Computed values

At the DFT-LDA level, cobalt at the copper position (site 3 of 3) in η2-AlCu in C2/m, #12 (1 in 15) shows an energy of substitution of -0.83 eV.
At the SevenNet-0 (machine-learned potential) level, a (001)-oriented surface of rock-salt MnO (6.5 Å film) (remark: not the ground state) shows a surface energy σ of 0.55 J m⁻².
At the PET-OMat-S (machine-learned potential) level, a (10-10)-oriented surface of Sc2AlN3 (scandium aluminum nitride) in P-3m1, #164 (5.3 Å film) shows a surface energy σ of 2.35 J m⁻².
At the GGA-PBEsol level, a (110)-oriented surface of WGeSi in I4mm, #107 (11.5 Å film) shows an average nearest-neighbour interatomic distance of 2.550 angstrom, a geometric slab thickness excluding atomic radii of 9.584 angstrom and a minimum distance between any two atoms of 2.482 angstrom.
At the GGA-PBEsol level, Cs in P63/mmc shows a calculated band-gap energy of 0.00 eV. Experiment gives Cs (bcc, Im-3m) a band gap of 0 eV (a metal, no gap).
According to GGA-PBE, NaLiTaNbO6 in C2 has a crystal density of 4.976 g/cc, an average nearest-neighbour interatomic distance of 2.006 angstrom, a lattice constant a of 5.175 angstrom, a lattice parameter b of 9.747 angstrom, a unit-cell edge length c of 5.358 angstrom and an angle β between the conventional lattice vectors a and c of 99.13 deg.
According to r²SCAN, a neutral H interstitial in PdAuSn8 in C2 (30-atom cell) has a density of states N(E) averaged over approximately E_F ± 0.4 eV of 0.374 states/eV per atom.
According to MACE-MPA-0 (machine-learned potential), ordered Ta0.5Nb0.5N in Pmm2, #25 has an enthalpy of formation of -1.09 eV atom⁻¹.
At the rSCAN level, a neutral lithium-site vacancy in NaLiO (sodium lithium oxide) in P63/mmc, #194 (24-atom cell, from the pure elements) (remark: doubtful: it includes the strain energy of another functional's geometry) shows a defect formation enthalpy ΔH_f of 3.36 eV.
According to GGA-PBEsol, the (010) surface of AgCuSnSe3 in Cm (6.2 Å film) has an electron affinity χ of 4.91 eV.
At the r²SCAN level, a (0001)-oriented surface of intermetallic Rh3Al in P63/mmc, #194 (4.3 Å film) shows an average nearest-neighbour interatomic distance of 2.580 angstrom, a geometric slab thickness excluding atomic radii of 2.090 angstrom and a minimum distance between any two atoms of 2.580 angstrom.
According to r²SCAN, an isolated sheet of ordered TaSnSe3.5S0.5 has a density of states N(E) averaged over approximately E_F ± 0.4 eV of 0.324 states/eV per atom and a mixing energy relative to isostructural TaSnS4 and TaSnSe4 sheets of -3.022 meV/atom.
At the GGA-PBE level, an isolated sheet of HfZr2Se6 (hafnium zirconium selenide) in R-3, #148 (4 layers) shows an electron affinity χ of 5.22 eV.
According to PET-OMAD-S (machine-learned potential), TlGaSe2 in I4/mcm has an average volume per atom of 25.3 Å^3/atom. When it is measured, the volume is 26.01 Å³/atom (diffraction).
According to DFT-LDA, Mo2N (molybdenum nitride) in R-3m, #166 has a density of states N(E) averaged over approximately E_F ± 0.2 eV of 0.557 states/eV per atom and a mean Fermi speed of 4.208 10⁵ m/s.
At the GGA-PBEsol level, a neutral niobium-site vacancy in A15 Nb3Ir (32-atom cell) shows a density of states N(E) averaged over approximately E_F ± 0.4 eV of 0.800 states/eV per atom.